Compound & Space group & System & Theory & Remark & Result & experimental value \\
\hline
RuCoSiP & Pmn2_1 & - & r²SCAN & - & volume 12 Å³/atom & - \\
RhSbSe & P213 & - & r²SCAN & - & density 8.36 g/cm³; energy above competing phases -126 meV/atom; cohesive energy 4.14 eV/atom & density 8.56 g/cm³ (pyrite type, 298 K, ordered, X-ray density) \\
Fe6TbGe4 & R-3m & - & r²SCAN & 4f moments left out & magnetic moment 0.0 μB/atom & - \\
TaSi & Cmcm & - & r²SCAN & - & formation energy -0.4 eV/atom & - \\
Al3Mn4Si4 & I4/mmm & - & r²SCAN & the magnetic order is undecided & magnetic moment 0.1 μB/atom & - \\
SiO(SeO3) & C2/m & (100) surface & r2SCAN+rVV10 & - & surface energy 0.4 J/m2 & - \\
Ti2CuO5 & C2/c & - & r2SCAN+U & - & free path beyond which half of the heat is carried at 300 K by the Boltzmann equation in r2SCAN+U 17.3 nm; share of the heat-carrying phonons' scattering that is by four-phonon collisions at 300 K by the Boltzmann equation in r2SCAN+U 7.6 %; ratio of the lattice thermal conductivity to the linear expansion at 300 K in r2SCAN+U 0.79 MW/m & - \\
VCsN2 & Immm & - & r²SCAN & - & calculated band gap 1.0 eV & - \\
NiTiO3 & R3c & (10-14) surface & r²SCAN & - & surface energy 1.5 J/m2 & - \\
AgLa2Si3 & P-6m2 & - & LDA & - & density 6.06 g/cm³; energy above competing phases 80 meV/atom; states at Fermi level 0.61 per eV per atom & - \\
WNa2OF6 & Cm & - & r2SCAN+U+rVV10 & - & shear modulus 11 GPa; Young's modulus 30 GPa & - \\
RuYSi3 & I4mm & - & r²SCAN & - & magnetic moment 0.0 μB/atom & - \\
NaBe6Al4SbO15 & R3m & - & HSE06 & - & calculated least direct gap 5.97 eV; calculated band gap with spin-orbit coupling 5.96 eV & - \\
trilithium tantalate & P2/c & - & HSE06 & - & calculated least direct gap 6.32 eV & Li3TaO4 (alloy, Fm-3m): smallest direct gap 4.95 eV (diffuse reflectance) \\
TlHg3Cd3GeAs3Se12 & R3 & - & r2SCAN+rVV10 & - & volume 29 Å³/atom & - \\
GeMoO4 & C2/m & - & HSE06 & - & calculated band gap 1.3 eV & - \\
6H hexagonal perovskite MoCr2Ba3O9 & - & - & r2SCAN+U & - & calculated least direct gap 1.67 eV; calculated band gap with spin-orbit coupling 1.54 eV & - \\
hafnium(II) chloride & P6_3/mmc & temperature: 300 & r2SCAN+rVV10 & - & lattice thermal conductivity in its best direction at 300 K by the Boltzmann equation in r2SCAN 69.93 W/(m K); mean lattice thermal conductivity with one isotope of each element at 300 K by the Boltzmann equation in r2SCAN 52.01 W/(m K); share of the heat-carrying phonons' scattering that is by four-phonon collisions at 300 K by the Boltzmann equation in r2SCAN 7.2 %; free path beyond which half of the heat is carried at 300 K by the Boltzmann equation in r2SCAN 153.9 nm; lattice thermal conductivity along a at 300 K by the Boltzmann equation in r2SCAN 69.93 W/(m K); lattice thermal conductivity along b at 300 K by the Boltzmann equation in r2SCAN 69.93 W/(m K) & - \\
VTl5O5 & I-4 & - & HSE06 & - & calculated least direct gap 2.62 eV & - \\
CuAgSb2Se4 & P2_1/m & - & r²SCAN & - & volume 26 Å³/atom & - \\
TaAu2CuTe2Se2 & Cmm2 & temperature: 300 & Boltzmann equation in PET-MAD, on a structure that the potential relaxed and DFT didn't & - & mean lattice thermal conductivity at 300 K by the Boltzmann equation in a learned potential 1.56 W/(m K); lattice thermal conductivity in its best direction at 300 K by the Boltzmann equation in a learned potential 1.67 W/(m K); lattice thermal conductivity in its worst direction at 300 K by the Boltzmann equation in a learned potential 1.46 W/(m K); ratio of the best direction's lattice thermal conductivity to the worst's at 300 K by the Boltzmann equation in a learned potential 1.14; mean lattice thermal conductivity with one isotope of each element at 300 K by the Boltzmann equation in a learned potential 1.57 W/(m K); mean width of the phonons, as a share of their frequency, at 300 K by the Boltzmann equation in a learned potential 3.94 % & - \\
FeMnSi2 & Fm-3m & (3 3 1) slab & r²SCAN & - & surface energy 1.4 J/m2 & - \\
ScTiN2 & Fd-3m & - & r²SCAN & - & volume 10 Å³/atom & - \\
V3WS6 & P6322 & - & r2SCAN+rVV10 & - & shear modulus 70 GPa; Young's modulus 166 GPa & - \\